| formula | space group | case | theory | remark | result | observed |
|---|---|---|---|---|---|---|
| NaCdO2 | P4/mmm, #123 | - | MACE-MPA-0 (machine-learned potential) | - | bulk modulus K 77 GPa | - |
| Cd2AsI | R3m, #160 | same cell size and shape as Cd2AsBr | SevenNet-l3i5+D3(BJ) (machine-learned potential) | - | G_VRH 4.37 GPa; E_VRH 12.62 GPa; c11 60.45 GPa; c12 44.71 GPa; c13 23.41 GPa; c33 50.14 GPa | - |
| ordered Ga0.125Al0.875N | P3m1, #156 | - | HSE06@PBE | - | computed minimum direct band gap 4.889 eV | - |
| AuPt | R-3m, #166 | - | AM05 | - | cell volume per atom 15.8 Å3/atom | - |
| SnTiBa2O6 | P4/mmm, #123 | +2% (110) biaxial strain | PBEsol | - | cell volume per atom 13.6 Å3/atom | - |
| ordered Mg0.25Zn0.75O | I-42m, #121 | ε_biax = +3% in the (100) plane, all other strains zero | r2SCAN | - | computed minimum direct band gap 1.661 eV | Mg0.25Zn0.75O (alloy, wurtzite, P63mc): band gap 3.8 eV (film, 300 K, optical absorption) |
| Si7C6Ge | R3m | at 1 GPa | r2SCAN+rVV10 | doubtful | electronic DOS in a window of about ±0.4 eV centered on the Fermi energy 0.114 states/eV per atom | - |
| AlInO3 | R3c, #161 | +0.75% [1-100] uniaxial strain | HSE06@PBE | - | computed bandgap 4.00 eV | - |
| MgNi5O8 | F-43m | - | PBE+U | - | E_f -1.30 eV per atom | - |
| lanarkite-type MoPb2O5 | - | under uniaxial strain of +2% in the [010] direction, other dimensions fixed | PBE | doubtful | average electron effective mass 1.12 mₑ | - |
| CdMnTe2 | R3m, #160 | - | mBJ | not the ground state | highest spin magnetic moment among all atomic sites 4.422 μB | - |
| BeBrCl | Ima2, #46 | -2% [001] uniaxial strain | r2SCAN+D3(BJ) | doubtful | directionally averaged hole effective mass (harmonic mean) 3.342 mₑ | - |